Calculated properties

| compound | symmetry | functional | bulk modulus [GPa] | measured |
|---|---|---|---|---|
| PbCaTeO6 | P312 | r²SCAN+rVV10 | 102 | - |
| Ba2FeO4 | P21/c | r2SCAN | 66 | - |
| Ti5Ga2N3 | R-3m | r2SCAN | 185 | - |
| Sc3SnB | Pm-3m | r²SCAN+rVV10 | 90 | - |
| Ta3LiO8 | P2_1/c | r²SCAN+rVV10 | 126 | - |
| Mn2DySi2 | I4/mmm | r2SCAN | 131 | - |
| LiMgN | Pnma | r2SCAN | 104 | - |
| Ta2Cu | I4/mcm | r2SCAN | 213 | - |
| ScTi2N3 | C2/m | r2SCAN | 267 | - |
| Pt4CaSi2 | P4_2/mnm | r2SCAN | 183 | - |
| Pd2SeS | P-4m2 | r2SCAN | 99 | - |
| MoLa2O6 | I4_1/acd | r²SCAN+rVV10 | 109 | - |
| HgPd5Sb | P4/mmm | r²SCAN+rVV10 | 154 | - |
| BiPd2Te | P-6m2 | r2SCAN | 102 | - |
| CdMgSe2 | Pna2_1 | r²SCAN+rVV10 | 52 | - |
| La5B2N6 | C2/m | r2SCAN | 135 | - |
| Pd3Rh3Zr2 | Pmmm | r2SCAN | 204 | - |
| Pd15MnMg4 | P4/mmm | r2SCAN | 146 | - |
| post-perovskite calcium iridate | - | r2SCAN | 180 | bulk modulus 180.2 GPa (powder, in situ x-ray diffraction under pressure) |
| GaPt3Na2 | R-3m | r2SCAN | 117 | - |
| Sr3TiO5 | I4/mcm | r²SCAN+rVV10 | 87 | - |
| murdochite-type MnNi6O8 | - | r²SCAN+U+rVV10 | 190 | - |
| ZrTe4 | P2_1/m | r2SCAN | 15 | - |
| InBi4S7 | Cm | r²SCAN+rVV10 | 42 | - |